Calculated properties

r²SCAN+D3(BJ) gives a P_{Ru} center in RuLaBa2O6 [No. 2] (site fraction 1/4) (remark: not the ground state) a net spin magnetisation per cell of 9 μ_B and a max. atomic spin moment ms of 1.801 μ_B.
HSE06 hybrid DFT predicts that AuCsC2 [No. 12] has a calculated bandgap energy of 2.91 eV.
vdW-DF gives RbAu3Se2 [P-3m1] an elastic stiffness c44 of 11.46 GPa, a polycrystalline Poisson's ratio ν (Hill average) of 0.277, a vL (polycrystal) of 1.802 km s⁻¹, a vt (polycrystal) of 1.001 km s⁻¹ and a Debye characteristic temperature from elastic data of 106.0 K.
DFT-LDA gives AlZnCoRh (110) [No. 216] (8.2 Å thick) a work function φ of 4.80 eV.
TM gives a Sn_{As} center in Ga4P2AsSb [No. 17] (site fraction 1/4) (remark: doubtful) a net spin magnetisation per cell of 0.252 μ_B and a max. atomic spin moment ms of 0.056 μ_B.
Experimentally, MnTiO3 (I, R-3) has an ordered moment of 4.55 μB (for Mn, neutron diffraction). PBEsol+U gives perovskite manganese titanate (remark: not the ground state) a max. atomic spin moment ms of 4.562 μ_B.
In the lab, NiWO4 (P2/c) shows an optical gap of 3.0 eV (from a Tauc plot that assumes an indirect gap, at room temperature, by optical absorption, on a platelet of compacted powder). HSE06 hybrid DFT gives the (001) surface plane of NiWO4 (nickel tungstate) [No. 14] (7.5 Å thick) (remark: doubtful: the cell's symmetry or starting geometry may have kept it from a lower structure) a calculated bandgap energy of 3.22 eV.
DFT-LDA predicts that Ti4Zn [I4/mmm] has a mean density of states in a window of roughly ±0.4 eV centred on EF of 1.280 states/eV per atom.
r²SCAN+SOC gives Ga3V5 (100) [No. 119] (5.5 Å thick) a work function φ of 4.54 eV.
MS-B86bl predicts that Pt8V [No. 139] (remark: doubtful: it includes the strain energy of another functional's geometry) has an E_f of -0.31 eV per atom.
DFT (PBEsol) predicts that FeCo4Ni8 [C2/m] has a compression modulus of 232 GPa.
HSE06 hybrid DFT predicts that NbTi4CN4 [No. 139] has a mean density of states in a window of roughly ±0.4 eV centred on EF of 0.335 states/eV per atom.
r2SCAN meta-GGA predicts that K2Na2PdPtAs4 [C2/m] (remark: doubtful) has a harmonic average of the effective mass of holes over crystal directions of 0.519 m0.
r2SCAN meta-GGA gives Pd substituting for As in CdAs2 [I4122] (1 in 16) a unit cell dimension a of 8.047 Å, a c-axis lattice parameter of 4.681 Å, a ⟨d⟩ from the doped site to its 4 NNs of 2.615 Å and a ΔV_atom/V_atom of -0.676 %.
HSE12s gives Fe10PtMn [No. 1] (remark: doubtful: this method may have relaxed the cell to another structure than the given one) a magnetic moment of 3.09 μB/atom.
r2SCAN meta-GGA predicts that Pb3Zr5As [No. 193] has a unit cell dimension a of 8.752 Å and a c-axis lattice parameter of 6.036 Å.
HSE06 hybrid DFT gives Zn2MgS2Te (100) [No. 44] (6.0 Å thick) a calculated bandgap energy of 2.51 eV.
DFT (PBEsol) gives a Cu_{Rh} center (4-fold site) in Rh7Yb4Ge6 [No. 229] (site fraction 1/14) a ΔV_atom/V_atom of -0.236 %.
HSE12s gives the (010) surface of Cu2HgGeSSe3 [Cm] (8.0 Å film) a VBM depth below vacuum of 6.40 eV.
DFT (PBEsol) predicts that a Ge_{Si} center (next to 2 C) in Si4C [No. 141] (site fraction 1/40) has a mean density of states in a window of roughly ±0.4 eV centred on EF of 0.138 states/eV per atom.
r2SCAN meta-GGA predicts that NbTa3Se3S3 [No. 6] has an E_f of -1.04 eV per atom.
HSE06 hybrid DFT gives AlAgZr (010) [No. 63] (8.0 Å thick) (remark: doubtful: it includes the strain energy of another functional's geometry) a γ_surf of 1.39 J m⁻².
r2SCAN meta-GGA predicts that a Re_{Ti} center (11-fold site) in omega-phase titanium (site fraction 1/36) has a substitutional energy of -0.34 eV.
optPBE-vdW gives a P_{Te} center in HgCd2SeTe2 [No. 5] (site fraction 1/8) (remark: doubtful: it includes the strain energy of another functional's geometry) a substitutional energy of 1.33 eV.
HSE06 hybrid DFT gives Mo4Ta3 (0001) [No. 166] (6.5 Å thick) a mean density of states in a window of roughly ±0.2 eV centred on EF of 0.892 states/eV per atom.
TM gives the (010) surface of Rb2AgTaS4 [Fddd] (16.9 Å film) a VBM depth below vacuum of 4.85 eV.
r²SCAN+D4 gives infinite-layer CuCaO2 a mean density of states in a window of roughly ±0.4 eV centred on EF of 0.171 states/eV per atom.
r2SCAN meta-GGA gives RuGdO4 (001) [No. 14] (3.6 Å thick) (remark: not the ground state) a calculated bandgap energy of 0.44 eV.
HSE06 hybrid DFT predicts that In2AgNaTe4 [No. 121] has an E_f of -0.54 eV per atom.
MS0 predicts that Al3AuRu2 [No. 123] (remark: doubtful: it includes the strain energy of another functional's geometry) has an E_f of -0.79 eV per atom.
MS-B86bl gives Ag7Au2 [No. 162] an E_f of -0.04 eV per atom.
mTASK predicts that GaK (010) [No. 62] (8.9 Å thick) has an electron affinity χ of 1.26 eV.